Simulation summary

Ti4TaAl5 (P4/mmm), +0.8% biaxial strain in the (001) plane
functional: DFT-PBEsol
volume per atom: 16 Å3/atom

Sr2Fe2OSe2F2 (I4/mmm), spins ferromagnetic
functional: DFT (r2SCAN)
volume per atom: 17 Å3/atom

Mn13Fe3 (#38)
functional: MEAM (force field)
volume per atom: 12 Å3/atom

Ir3Co (#139), +2% axial strain in the [001] direction
functional: DFT (LDA)
remark: doubtful
volume per atom: 13 Å3/atom

δ-WN, +3% axial strain in the [0001] direction
functional: r2SCAN-L
volume per atom: 10 Å3/atom
observed: unstrained WN (P-6m2): volume = 10.23 Å³/atom (diffraction)

AgAu (R-3m)
functional: DFT-PBEsol
volume per atom: 17 Å3/atom

C22F14 (#14), -1% isotropic strain within the (010) plane
functional: r2SCAN+rVV10
volume per atom: 10 Å3/atom
observed: unstrained C22F14 (P21/c): volume = 11.07 Å³/atom (173 K, diffraction)

W2ReS4Se2 (#8), at p = 2 GPa
functional: vdW-DF2
volume per atom: 20 Å3/atom

Sc2Pd4ZnIn (#166), +0.75% isotropic strain within the (11-20) plane
functional: DFT (r2SCAN)
volume per atom: 17 Å3/atom

PbS (#63)
functional: rev-vdW-DF2
volume per atom: 26 Å3/atom
observed: PbS (Fm-3m): volume = 25.98 Å³/atom (200 K, diffraction)

PtCo2 (#227), parallel spin alignment
functional: DFT-PBEsol
volume per atom: 12 Å3/atom

Pt2Ge2TeSe (#4), +1% axial strain in the [010] direction
functional: PET-OMAD-S (machine-learned potential)
volume per atom: 19 Å3/atom